| crystal | symmetry | case | method | remark | result | expt. |
|---|---|---|---|---|---|---|
| MgV2O2F8 | C2/m, No. 12 | -1% isotropic strain within the (001) plane | HSE06+D3 | - | lattice constant a 8.436 Å; lattice constant b 6.346 Å; lattice constant c 7.647 Å; density 2.801 g/cm³; mean distance to the nearest neighbour 1.747 Å; shortest distance from O to its first shell of neighbours 1.544 Å | - |
| NaVCoP2 | I-4m2, No. 119 | - | MACE-MPA-0 (machine-learned potential) | - | shear modulus (Hill average) 44.06 GPa; Young's modulus (Hill average) 105.6 GPa; elastic constant C11 129.4 GPa; elastic constant C12 46.65 GPa; elastic constant C13 28.68 GPa; elastic constant C33 79.26 GPa | - |
| VNb2CN2 | P-3m1, No. 164 | in the TaNb2CN2 lattice | r²SCAN | - | calculated band gap 0.00 eV | - |
| C3Se8 | P-1, No. 2 | P = 1 GPa | HSE06+D3(BJ) | - | calculated smallest direct gap 1.994 eV | - |
| GaAl2Se3 | C2/m | - | rev-vdW-DF2 | - | volume 25.1 Å³ per atom | - |
| Pd6AuPt | P4/mmm, No. 123 | - | EAM (force field) | - | volume 14.9 Å³ per atom | - |
| Sr2P2O5 | Immm, No. 71 | - | PBEsol | doubtful: the gap is so narrow that the bands may be inverted | mean electron mass 1.51 electron masses | - |
| Sc8AsP3Se4 | R-3m, No. 166 | - | r²SCAN | - | density of states within about 0.4 eV of the Fermi level 0.391 states/eV per atom | - |
| CaLaSe2 | P4/mmm | - | PBEsol | - | elastic constant C13 17.62 GPa; elastic constant C33 159.7 GPa; elastic constant C44 22.31 GPa; Poisson's ratio (Hill average) 0.266; longitudinal speed of sound in a polycrystal 4.643 km/s; transverse speed of sound in a polycrystal 2.622 km/s | - |
| cubic calcium metasilicate perovskite | Pm-3m, No. 221 | uniaxial strain ε = -3% along [001] | HSE06 | - | calculated band gap 6.00 eV | - |
| SrZrTeO6 | P312, No. 149 | - | N12 | without LO-TO splitting | top optical phonon 680 cm⁻¹ | - |
| Ni4Cu3 | I4/mmm, No. 139 | - | PBEsol | - | lowest optical phonon at the zone centre (negative if imaginary) 87.62 cm⁻¹ | - |
| Mn5Te4 | I4/m | spins ferromagnetic | GAM | - | density of states within about 0.2 eV of the Fermi level 0.640 states/eV per atom; spin polarisation near the Fermi level -59.45 %; largest spin moment on one atom 4.234 μB | - |
| MgCd2Zn6 | C2/m, No. 12 | - | HSE06 | - | calculated band gap 0.00 eV | - |
| ZrNi2Si2 | I4/mmm, No. 139 | -1% isotropic strain within the (100) plane | HSE12 | - | volume 13.3 Å³ per atom | unstrained ZrNi2Si2 (I4/mmm): volume 13.61 Å³/atom (diffraction) |
| Li2InNiF8 | Cmmm, No. 65 | - | rev-vdW-DF2 | - | density 4.162 g/cm³; mean distance to the nearest neighbour 1.939 Å; lattice constant a 6.504 Å; lattice constant b 6.596 Å; lattice constant c 6.312 Å; mean distance from the Li site to its 6 nearest neighbours 2.046 Å | - |
| HfSnPt2S8 | P2/m, No. 10 | in the TiSnPt2S8 lattice | rVV10 | - | bulk modulus 57 GPa | - |
| LaAu4Cd3 | P4/mmm, No. 123 | - | PBEsol | - | lowest optical phonon at the zone centre (negative if imaginary) -38.67 cm⁻¹ | - |
| Nb4Ir3Pt | P2/m, No. 10 | - | PET-MAD-S 1.6 (machine-learned potential) | - | lowest optical phonon at the zone centre (negative if imaginary) 62.00 cm⁻¹ | - |
| Pb2SnS3 | Amm2, No. 38 | uniaxial strain ε = -0.5% along [001] | HSE06 | - | calculated smallest direct gap 1.202 eV | - |
| K2FeRuO6 | R3m | -1.5% uniaxial strain along [0001], other dimensions held | HSE06 | - | net moment 0.20 μB per atom | - |
| CBrAs | R3m, No. 160 | - | AFQMC | - | cohesive energy 2.961 eV/atom | - |
| Cu4As6N12O | I-43m | - | PBEsol+DMFT | - | largest lasting moment of a d shell in the paramagnet 0.920 μB; largest instantaneous moment of a d shell 0.971 μB | - |
| La6MoO12 | R-3, No. 148 | - | HSE06 | - | calculated smallest direct gap 3.932 eV; hole mass (harmonic mean over directions) 2.617 m_e | - |